Calculated properties

Task: estimate the HSE06 result for Lu2ZnSi (P4/mmm).
Answer: energy of formation -0.4 eV/atom

Q: What does r2SCAN give for Nb3W2Mo3 (Immm)?
A: The density of states within about 0.2 eV of the Fermi level is 0.444 states/eV per atom.

Q: What does HSE06+D3(BJ) give for C<sub>5</sub>H<sub>5</sub>NO<sub>3</sub>S (P2<sub>1</sub>/c)?
A: The mean electron mass is 2.15 m_e.

Q: What does vdW-DF2 give for Au<sub>2</sub>RuO<sub>5</sub> (I4mm) (with the lattice vectors of RuCu<sub>2</sub>O<sub>5</sub>)?
A: The calculated band gap is 0.0 eV.

Task: estimate the r²SCAN+D3(BJ) result for indium(III) telluride (In<sub>2</sub>Te<sub>3</sub>) (Imm2).
Answer: volume 36 Å³/atom
When In2Te3 (F-43m) is measured, the volume is 35.18 Å³/atom (diffraction).

Task: estimate the rVV10 result for C<sub>10</sub>H<sub>4</sub>As<sub>2</sub>S<sub>2</sub> (P2<sub>1</sub>/c).
Answer: mean electron mass 2.21 m_e

Q: What does PBEsol give for AlInO<sub>3</sub> (R3c) (-1.5% (0001) biaxial strain, out-of-plane dimension fixed)?
A: The mean electron mass is 0.30 m_e.

Task: estimate the r2SCAN result for Co<sub>4</sub>Fe<sub>3</sub>Si (Cmmm).
Answer: net moment 1.9 μB/atom

Task: estimate the r2SCAN result for Fe<sub>4</sub>Pd (C2/m).
Answer: density of states within about 0.2 eV of the Fermi level 0.544 states/eV per atom, spin polarisation near the Fermi level -55.91 % and largest spin moment on one atom 2.901 μB

Q: What does HSE06 give for CsCl-type magnesium oxide (pressure: 12 GPa)?
A: The lattice constant a is 2.562 Å, the density is 3.978 g/cm³, the mean distance to the nearest neighbour is 2.219 Å, the shortest distance from Mg to its first shell of neighbours is 2.219 Å, the longest distance from Mg to its first shell of neighbours is 2.219 Å and the change in volume is -6.376 %.
Experiment gives MgO (periclase, Fm-3m) at ambient pressure a density of 3.58 g/cm³ (298 K).

Task: estimate the HSE12 result for Y2PdMn3In4 (P-4m2).
Answer: net moment 1.3 μB/atom

Task: estimate the r2SCAN result for In<sub>2</sub>CaAs<sub>2</sub> (P6<sub>3</sub>/mmc).
Answer: shear modulus (Hill average) 34.39 GPa, Young's modulus (Hill average) 84.85 GPa, elastic constant C11 103.5 GPa, elastic constant C12 28.30 GPa and elastic constant C13 28.68 GPa

Q: What does r²SCAN+rVV10 give for Na2La2NCl5 (I4/mmm) (remark: doubtful: it includes the strain energy of another functional's geometry)?
A: The energy of formation is -2.0 eV/atom.

Task: estimate the r2SCAN result for PdAu2 (C2/m) (-2.4% uniaxial strain along [010]).
Answer: volume 17 Å³/atom

Task: estimate the MS-PBEl result for Ni<sub>2</sub>PtRu<sub>3</sub> (P3m1).
Answer: density of states within about 0.2 eV of the Fermi level 0.906 states/eV per atom, spin polarisation near the Fermi level -34.22 % and largest spin moment on one atom 1.009 μB

Task: estimate the SCAN0 result for MgHg2ZnTe4 (R3m).
Answer: calculated smallest direct gap 1.587 eV